crystal	space group	system	experiment	functional	remark	result
Al₆Ni₂TaTi₃ (100)	No. 10	20.2 Å film	-	DFT-PBE	doubtful: it includes the strain energy of another functional's geometry	surface energy γ 1.6 J/m2
HfZr	P-6m2	(11-20) surface, 6.3 Å film	-	PET-OMat-S (machine-learned potential)	-	surface energy γ 1.8 J/m2
GeTeTh (100)	No. 139	6.3 Å film	-	DFT-r2SCAN	doubtful: the cells may differ in a second way, such as a distortion that only some of them made, so their differences needn't come from the stated change	work function Φ 4.1 eV
AgAl₅	No. 12	-	-	DFT-r2SCAN	-	shortest interatomic distance 2.789 Å
stannite copper cadmium germanium selenide	-	-	a = 5.748, c = 11.053 Å (tetragonal stannite, diffraction)	DFT-PBEsol	-	lattice parameter along the a axis 5.745 Å; c 11.01 Å
Cd₃SSe₅Zn₃	No. 156	neutral Se-site vacancy (VSe) (site 4 of 5), 36-atom cell, from the pure elements	-	PET-OMAD-S (machine-learned potential)	-	energy of formation 2.2 eV
Ge₃N₄ (germanium nitride)	No. 220	neutral Ge-site vacancy (VGe), 28-atom cell, Ge-rich	-	DFT (LDA)	-	energy of formation 8.8 eV
TaS₂ (tantalum disulfide)	-	ultrathin sheet, under +4% of biaxial strain in its plane	-	DFT-PBE	-	lattice parameter along the a axis 3.475 Å; thickness t measured between outermost atomic centres 3.045 Å